MgZnSe2 (R-3m), +2% uniaxial strain along [0001], other dimensions held
functional: HSE06@PBE
calculated min. direct gap: 1.410 eV

La2Y3LuO9 (Cm)
functional: DFT (PBE)
d_min(La–first shell): 2.327 Å
d_max from La to its first coordination shell: 2.803 Å

CsPbBr2I (Amm2)
functional: PET-OMAD-S+D3(BJ) (machine-learned potential)
ΔEf: -1.4 eV atom⁻¹

VSn2S6 (P-3m1), ε_biax = +1% in the (0001) plane
functional: PBE+D3(BJ)
magnetic moment: 0.1 μB per atom

lacunar spinel Mo4GaSe8
functional: DFT (PBE)
remark: doubtful: the smearing may have much effect on the result
spin polarization ratio near the Fermi energy: -29.75 %
max. atomic spin moment ms: 0.236 Bohr magnetons

Sr2ZnS3 (Pnma), ε_biax = -2.4% in the (001) plane
functional: DFT (PBE)
directionally averaged hole effective mass (harmonic mean): 0.635 m_e
elastic strain energy: 8.682 meV per atom
mean in-plane stress (negative in compression): -2.380 GPa

WSeTe, sheet
functional: DFT (PBEsol)
calculated min. direct gap: 1.508 eV

Al (Fm-3m)
functional: DFT (r2SCAN)
near-Fermi-level density of states (DOS, window half-width ≈ 0.2 eV): 0.348 states/eV per atom
average band velocity magnitude at EF: 15.40 10⁵ m/s
arithmetic mean of the Voigt and Reuss shear moduli: 45.64 GPa
polycrystalline Young's modulus (Hill): 117.6 GPa
elastic stiffness constant C11: 145.5 GPa
elastic stiffness constant C12: 66.15 GPa
observed: shear modulus = 25 GPa (fcc, 298 K), Young's modulus = 69 GPa (293 K), C11 = 108 GPa (fcc, single crystal, 298 K), C12 = 61 GPa (fcc, single crystal, 298 K)

niobium diarsenide (C2/m), C2 starting geometry
functional: DFT (PBEsol)
remark: doubtful: it includes the strain energy of another functional's geometry
total energy with respect to the C2/m structure: 0.09 meV per atom

CLYC (cesium lithium yttrium chloride)
functional: DFT (r2SCAN)
lowest optical-branch frequency at the BZ center (negative for an imaginary mode): 49.88 1/cm
mean clamped-ion dielectric constant: 2.808

ordered Sn0.5Ge0.25Si0.25 (P-4m2), +0.5% uniaxial deformation along [110]
functional: PET-OMAD-S (machine-learned potential)
elastic strain energy: 0.111 meV per atom
tension-positive uniaxial stress: 0.260 GPa

ordered In0.25Al0.75Sb (Amm2)
functional: DFT (PBE)
remark: without LO-TO splitting
highest optical phonon frequency at Γ: 315 1/cm

vanadium dioxide (Imma), FM ordering
functional: DFT (r2SCAN)
magnetic moment: 0.3 μB per atom

tantala (I4/mmm), external pressure of 10 GPa
functional: MACE-MPA-0 (machine-learned potential)
V/N: 18 A^3/atom
observed: Ta2O5 (Pmmm) at ambient pressure: volume = 12.73 Å³/atom (diffraction)

ordered Hf0.25Zr0.75S2 (P1), -2.4% [100] uniaxial strain, lateral dimensions fixed
functional: HSE06@PBE
calculated electronic band gap: 1.5 eV

MnO2 (I41/amd)
functional: PBE+D3(BJ)
remark: not the ground state
calculated electronic band gap: 0.0 eV
observed: MnO2 (β, P42/mnm): band gap = 0.26 eV

Mg2CdZn2O5 (R3m), +0.75% biaxial strain in the (10-10) plane
functional: PET-OMAD-S (machine-learned potential)
V/N: 13 A^3/atom

ordered PtPdGe0.5Si1.5 (Pm), ε_biax = -2% in the (001) plane
functional: DFT (PBE)
V/N: 15 A^3/atom

ordered CuIn0.5Al0.5O2 (C2/m), ε_biax = +1% in the (010) plane
functional: DFT (PBEsol)
length of lattice vector a: 11.63 Å
unit-cell edge length b: 3.028 Å
lattice parameter c: 5.480 Å
mass density: 5.788 g/cm^3
average nearest-neighbor distance: 1.902 Å
d_min(O–first shell): 1.853 Å

rock salt rubidium bromide (Fm-3m)
functional: DFT (r2SCAN)
melting point: 854.5 K
observed: melting point = 682 °C (cubic)

Ba2OFCl (Cmme)
functional: DFT (PBEsol)
remark: doubtful
directionally averaged hole effective mass (harmonic mean): 2.928 m_e

RuNiSi4 (P4/mmm)
functional: MACE-MPA-0 (machine-learned potential)
remark: doubtful: it relaxed to a cell whose proportions differ from the given one's by over 8%; without LO-TO splitting
highest optical phonon frequency at Γ: 394 1/cm

TlAsI4 (Cmmm), constrained to the TlSbI4 lattice
functional: DFT (PBEsol)
remark: without LO-TO splitting
highest optical phonon frequency at Γ: 162 1/cm

Ga7AlP3As5 (Cm)
functional: HSE06@PBE
calculated electronic band gap: 1.5 eV